Simulation summary

LDA gives In2GeSnO7 (Cm) a volume of 13.4 Å³ per atom.
LDA gives luzonite-type InGa3P4 (P-43m) a volume of 20.9 Å³ per atom.
LDA predicts that monoclinic TiNbN2 (C2/m, monoclinic) (+0.8% axial strain in the [100] direction) has a volume of 9.8 Å³ per atom.
optB88-vdW gives tetragonal CdZn2S2Se (I-4m2, tetragonal) (+1% axial strain in the [100] direction) a volume of 23.4 Å³ per atom.
SevenNet-0 (machine-learned potential) predicts that tetragonal TiMn4Al8 (I4/mmm, tetragonal) has a volume of 14.2 Å³ per atom.
rev-vdW-DF2 predicts that monoclinic SnWSe4 (P2/m, monoclinic) has a volume of 24.0 Å³ per atom.
PBEsol predicts that rhombohedral ScZnAlO4 (R3m, rhombohedral) (biaxial ε∥ = -1%, (0001) plane) has a volume of 10.6 Å³ per atom.
PBEsol gives tetragonal Pb3Zr2Te7 (I4/mmm, tetragonal) a volume of 32.6 Å³ per atom.
PET-OMat-S (machine-learned potential) predicts that yavapaiite-type BaMoP2O8 (biaxial ε∥ = +1.6%, (001) plane) has a volume of 15.2 Å³ per atom. As measured, unstrained BaMoP2O8 (C2/m) has a volume of 14.06 Å³/atom (diffraction).
PBEsol predicts that hexagonal TlGeN2 (P63/mmc, hexagonal) has a volume of 16.4 Å³ per atom.
PBE gives CsRbPdHgI6 (I-4m2) a volume of 44.7 Å³ per atom.
PBE predicts that 2H-SiGe has a volume of 21.9 Å³ per atom.
PBE gives monoclinic BaTaNb2O6 (Cm, monoclinic) a volume of 14.7 Å³ per atom.
r2SCAN gives tetragonal TaNb2WRu2 (P4mm, tetragonal) (biaxial ε∥ = +0.75%, (110) plane) a volume of 16.3 Å³ per atom.
LDA predicts that W3Ge2Si4 (Cm) (+1.5% biaxial strain in the (100) plane) has a volume of 14.0 Å³ per atom.
PET-OMat-S (machine-learned potential) predicts that monoclinic CoNi3Ge4 (Pm, monoclinic) (biaxial ε∥ = -1.2%, (001) plane) has a volume of 13.4 Å³ per atom.
PET-MAD-S 1.6 (machine-learned potential) gives monoclinic Sc3AlN4 (P21/m, monoclinic) (biaxial ε∥ = -1.2%, (001) plane) a volume of 10.3 Å³ per atom.
PBE predicts that trigonal Pb4HgSnSe6 (P-3m1, trigonal) has a volume of 28.6 Å³ per atom.
PET-OMat-S (machine-learned potential) predicts that KTaO3 (Pm-3m) has a volume of 13.1 Å³ per atom. In the lab, it shows a volume of 12.69 Å³/atom (298 K, diffraction).
PBE+D3(BJ) gives rhombohedral Li2PNbS6 (R3, rhombohedral) a volume of 19.5 Å³ per atom.
PET-MAD-S 1.6 (machine-learned potential) predicts that orthorhombic ZrTiN2 (Cmmm, orthorhombic) (biaxial ε∥ = -0.5%, (010) plane) has a volume of 10.8 Å³ per atom.
PET-OMAD-S (machine-learned potential) predicts that trigonal MgZnSe2 (P3m1, trigonal) (biaxial ε∥ = +2.4%, (0001) plane) has a volume of 24.9 Å³ per atom.
r2SCAN+D3(BJ) gives wurtzite AlP (under 1.5 GPa) a volume of 20.0 Å³ per atom.
PBE gives rhombohedral LiF2H (R-3m, rhombohedral) a volume of 8.9 Å³ per atom.